Benchmark for CaPd3O4 (Pm-3n)

Lattice constant a
- lab: 5.747 Å (NaxPt3O4 type, X-ray powder diffraction)
- calculated, DFT (PBEsol): 5.728 Å
- calculated, r2SCAN meta-GGA: 5.769 Å

Volume
- lab: 11.86 Å³/atom (diffraction)
- calculated, DFT (PBE): 12.3 Å³/atom
- calculated, r2SCAN meta-GGA: 11.95 Å³/atom

Band gap
- lab: 0.12 eV (NaPt3O4-type, optical spectroscopy)
- lab: 0.25 eV (cubic NaPt3O4-type, ceramic, transport measurements)
- calculated, HSE06 hybrid DFT: 0.34 eV
- calculated, r2SCAN meta-GGA: 0.00 eV
- calculated, DFT (PBE): 0.00 eV
- calculated, HSE06 with spin-orbit coupling: 0.26 eV
- calculated, mBJ: 0.00 eV